Q: What does GFN1-xTB (tight binding) give for tetragonal AlGa2PAs2 (I-4m2, #119) (-0.75% uniaxial strain along [100])?
A: The E(ε) − E(0) is 0.352 meV atom⁻¹ and the axial stress under uniaxial loading (tensile positive) is -0.667 GPa.

Task: estimate the DFT (PBEsol) result for Au5Sn (R32) (+0.8% biaxial strain in the (10-10) plane).
Answer: N(E) within ~0.2 eV of EF 0.271 states/eV per atom and average in-plane stress (tensile positive) 1.031 GPa

Task: estimate the HSE06@PBE result for rhombohedral YLiPCl (R3m, #160).
Answer: computed Eg 2.68 eV

Q: What does DFT (PBE) give for orthorhombic GeZrO3 (Amm2, #38) (on the lattice of GeSnO3)?
A: The electron band mass is 0.55 mₑ.

Q: What does PET-MAD-S 1.6 (machine-learned potential) give for trigonal ordered ZnS0.5Se0.5 (P3m1, #156) (+1.5% biaxial strain in the (0001) plane)?
A: The average volume per atom is 21.6 A^3/atom.

Q: What does HSEsol give for cubic cesium chloroplatinate (Cs2PtCl6) (Fm-3m, #225) (-0.75% uniaxial strain along [001])?
A: The computed direct band gap is 3.418 eV.
Measurements on unstrained Cs2PtCl6 (Fm-3m) find an optical gap of 2.16 eV (powder).

Q: What does DFT (PBEsol) give for a two-dimensional (2D) nanosheet of ordered HfSe0.25S1.75?
A: The conduction band minimum below the vacuum level is 5.23 eV.

Q: What does PBE+D3(BJ) give for hexagonal AlBNSb (P-6m2, #187) (remark: doubtful)?
A: The C44 is 15.89 GPa and the ν_VRH is 0.259.